DFT results

Formula; Symmetry; Case; Method; Remark; Electron work function [eV]; experimental value
B2 NiAl; Pm-3m; (110) surface, 18.4 Å film; PBE; -; 4.75; work function 4.81 eV (CsCl structure (B2), (110) face, photoemission low-energy cutoff)
LiMg2Sn; Cm; (010) surface, 6.5 Å film; LDA; -; 3.68; -
rock-salt EuO; -; (110) surface, film thickness 7.0 Å; PBEsol; -; 2.39; EuO (Fm-3m): work function 1.8 eV
AlCuCo; P3m1; (112̄0) surface, film thickness 5.3 Å; PBE; -; 4.18; -
CuAgO₄; Imma; (110) surface, film thickness 8.1 Å; PBEsol; -; 6.92; -
RuOCl₂; -; iron replacing ruthenium (Fe_{Ru}) in a sheet, -1% in-plane biaxial strain, 11.1% Fe doping; LDA+U; doubtful: the k-mesh, or the interpolation on it, may be too coarse; 6.23; -
Sn₄Zr₃HfTe₁₆; -; freestanding sheet; PBEsol; -; 5.21; -
NiAs-type CuSn; P6₃/mmc; (101̄0) surface, film thickness 7.1 Å; LDA; -; 4.47; -